Simulation summary

Formula	Space group	Functional	Remark	Formation energy [eV per atom]	measured
Rb2AuCl	R-3m, no. 166	DFT-LDA	-	-1.09	-
LiCaRuGa3	R3m	OFR2	doubtful: it includes the strain energy of another functional's geometry	-0.37	-
Zr3Zn	Pm-3m, no. 221	hybrid DFT (HSE06)	-	-0.08	-
CsKGa2Pb2	P4mm, no. 99	DFT (r2SCAN)	-	-0.21	-
Ti3ZnAl2	Cmmm, no. 65	TM	-	-0.35	-
Li2Na2ZrS3Se	P1, no. 1	SCAN	doubtful: it includes the strain energy of another functional's geometry	-1.43	-
BaCaMo2N2	P-4m2, no. 115	DFT-LDA	-	-0.47	-
BaPdAlSi2	I4mm, no. 107	DFT-LDA	-	-0.54	-
TaRhNi	P6_3/mmc, no. 194	SCAN+rVV10	-	-0.45	-
SrAg2SiSe4	I-42m, no. 121	hybrid DFT (HSE06)	-	-0.87	-
PdPtIn2	Fm-3m, no. 225	DFT (r2SCAN)	-	-0.55	-
CaLa3	P-6m2, no. 187	DFT (r2SCAN)	-	0.04	-
TiRu3	Pm-3m, no. 221	DFT (r2SCAN)	-	-0.21	-
K4TlF5	I4	PET-MAD-S 1.6 (machine-learned potential)	-	-2.75	-
Mg5ZnO6	P4/mmm, no. 123	DFT (r2SCAN)	-	-2.79	-
Ni2In3	P-3m1, no. 164	PET-OMat-S (machine-learned potential)	-	-0.17	formation enthalpy -103.6 kJ/mol (298.15 K, experimental value quoted from Schmid)